DFT results

tetragonal ordered HgSn0.5Ge0.5P2 [I-4, tetragonal] | r2SCAN+D3(BJ)-ATM (remark: doubtful: the gap is so narrow that the bands may be inverted) | conduction-band effective mass 0.03 m_0
rhombohedral La3Zn3SiGe2 [R32, rhombohedral] | PET-OMAD-S (machine-learned potential) | bulk modulus 74 GPa
rhombohedral HfSeH2 [R3m, rhombohedral] | DFT (PBEsol) (remark: doubtful) | harmonic average of the effective mass of holes over crystal directions 0.062 m_0
tetragonal silver iron disulfide [I-4, tetragonal] | AM05 | maximum local spin moment 3.139 μ_B
ScRu2P2 [I4/mmm] | r2SCAN meta-GGA | basal-plane resistivity due to electron-phonon scattering at room temperature 28.89 uOhm cm | phonon resistivity ρ_ph parallel to c at room temperature 13.34 uOhm cm | total EPC strength λ 0.376 | 300 K electron mean free path 7.933 nm
monoclinic Mo10AlSn [C2/m, monoclinic] | DFT (PBEsol) | theoretical band gap 0.00 eV
InHOSe [P21/m] | r2SCAN meta-GGA | enthalpy of formation -1.08 eV per atom
Cu3Au-type VIr3 | DFT-LDA | mean atomic volume 13.4 Å³ per atom [measured: volume = 13.83 Å³/atom (diffraction)]